Task: estimate the DFT (r2SCAN) result for Fe<sub>3</sub>Al<sub>2</sub>Si<sub>4</sub> (#63).
Answer: cell volume per atom 12 A^3/atom
As measured, Fe3Al2Si4 (Cmcm) has a volume of 12.81 Å³/atom (293 K, diffraction).

Q: What does r²SCAN+rVV10 give for Ca<sub>2</sub>N (#227)?
A: The cell volume per atom is 23 A^3/atom.
In experiments on Ca2N (R-3m), the volume is 24.02 Å³/atom (298 K, diffraction).

Task: estimate the r²SCAN+D4 result for ZrPo2 (P-3m1).
Answer: cell volume per atom 34 A^3/atom

Task: estimate the r²SCAN+rVV10 result for ThOs2Si (Cmcm).
Answer: cell volume per atom 19 A^3/atom

Q: What does DFT (r2SCAN) give for SrLaSiO<sub>3</sub>N (#62)?
A: The cell volume per atom is 14 A^3/atom.

Task: estimate the DFT (r2SCAN) result for Sc<sub>2</sub>TcSi<sub>2</sub> (#127).
Answer: cell volume per atom 17 A^3/atom

Q: What does DFT (r2SCAN) give for Bi2GeWO8 (P-1)?
A: The cell volume per atom is 13 A^3/atom.

Q: What does hybrid DFT (HSE06) give for ordered BaSr<sub>1.5</sub>Ca<sub>0.5</sub>B<sub>2</sub>O<sub>6</sub> (#10)?
A: The cell volume per atom is 14 A^3/atom.

Task: estimate the r²SCANh result for GeTa<sub>2</sub>O<sub>6</sub> (#15).
Answer: cell volume per atom 13 A^3/atom

Q: What does DFT (r2SCAN) give for Ni<sub>3</sub>Al<sub>4</sub>O<sub>9</sub> (#12)?
A: The cell volume per atom is 9 A^3/atom.

Task: estimate the DFT (r2SCAN) result for Na<sub>3</sub>TaO<sub>4</sub> (#31).
Answer: cell volume per atom 16 A^3/atom

Q: What does r²SCAN+rVV10 give for SnPBr (#88)?
A: The cell volume per atom is 30 A^3/atom.